Computed values

Zn2SeTe (P-4m2), +0.5% uniaxial strain along [001] | DFT-LDA | volume per atom 24.0 Å³ per atom
ZnIn<sub>2</sub>SnO<sub>6</sub> (R-3, #148) | DFT (r2SCAN) | conduction-band effective mass 0.21 m_0
Mg2CdZnSe4 (R3m) | DFT (r2SCAN) | volume per atom 26.0 Å³ per atom
SiP (P-3m1, #164) | HSE12 | calculated smallest valence-to-conduction band gap at the same k-point 2.926 eV [observed: SiP (Cmc21): band gap 1.71 eV]
YPd<sub>2</sub>Al (R-3m, #166) | MS-B86bl | near-Fermi-level density of states (DOS, window half-width ≈ 0.2 eV) 0.519 states/eV per atom | average band velocity magnitude at E<sub>F</sub> 6.235 10⁵ m/s
TaNbPt2S6Se2 (Cm), -1.5% biaxial strain in the (001) plane | rVV10 | maximum distance from Nb to its first-shell neighbors 3.053 angstrom | relative change in the (001) interplanar spacing 0.907 %
Y<sub>2</sub>Ag<sub>3</sub> (I4/mmm, #139) | hybrid DFT (HSE06) | bulk modulus B 71 GPa
Ti<sub>2</sub>TaBi (P4/mmm, #123) | DFT (PBEsol) | elastic stiffness coefficient c<sub>13</sub> 81.81 GPa | elastic stiffness coefficient c<sub>33</sub> 228.1 GPa | elastic stiffness coefficient c<sub>44</sub> 74.11 GPa | Poisson's ratio (Hill) 0.280 | aggregate compressional wave velocity V<sub>P</sub> 4.513 km s⁻¹ | polycrystalline shear wave velocity 2.496 km s⁻¹
CdRhNiHg (F-43m, #216) | hybrid DFT (HSE06) | lowest zone-center optical phonon frequency (negative if imaginary) 136.1 cm^-1
Zr<sub>6</sub>BSi<sub>2</sub> (P-62m, #189) | BLYP (remark: doubtful: it includes the strain energy of another functional's geometry) | formation energy from the elements -0.52 eV atom⁻¹
SrMgAg<sub>5</sub> (I-4m2, #119), [001] axis strained uniaxially by +1.5% | DFT (r2SCAN) | volume per atom 20.8 Å³ per atom
BaSrCa2Sn2 (Pmn21) | hybrid DFT (HSE06) | volume per atom 36.8 Å³ per atom
Y<sub>4</sub>N<sub>3</sub> (Pm-3m, #221) | DFT (r2SCAN) | formation energy from the elements -1.61 eV atom⁻¹
Cd<sub>2</sub>Sn<sub>2</sub>As<sub>2</sub>BiSb (C2, #5), [100] axis strained uniaxially by +1.2% | DFT (r2SCAN) | lattice parameter a 14.38 angstrom | length of lattice vector b 6.264 angstrom | unit-cell parameter c 6.450 angstrom | calculated density 6.055 g/cm^3 | mean nearest-neighbor separation 2.715 angstrom | shortest Bi–neighbor distance in the first coordination shell 2.891 angstrom
α-SnS (Pnma, #62) | optB88-vdW | calculated smallest valence-to-conduction band gap at the same k-point 1.024 eV [observed: smallest direct gap 1.28 eV (orthorhombic puckered-layer (Pmcn), 300 K, polarized reflection/transmission)]
Li<sub>2</sub>ThSnSe<sub>4</sub> (P2/m, #10) | DFT (PBEsol) | calculated E<sub>gap</sub> 0.68 eV